First-principles data

* willemite-II Si₃N₄, 12 GPa: PBEsol static dielectric constant ε0 9.5; vs expt.: Si3N4 (phase not stated) at ambient pressure: static permittivity 7 (298 K)
* RbAu in Pm-3m: PBEsol volume per atom 32.9 Å^3/atom; vs expt.: volume 34.41 Å³/atom (293 K, diffraction)
* hexagonal close-packed Ru, 5 GPa: PBEsol volume per atom 13.1 Å^3/atom; vs expt.: Ru (P63/mmc) at ambient pressure: volume 13.55 Å³/atom (diffraction)
* CuAu-type In₀.₅Ga₀.₅As, +1.5% equibiaxial strain in (001): PBE theoretical band-gap energy 0.00 eV; vs expt.: unstrained In0.5Ga0.5As (alloy, F-43m): band gap 0.75 eV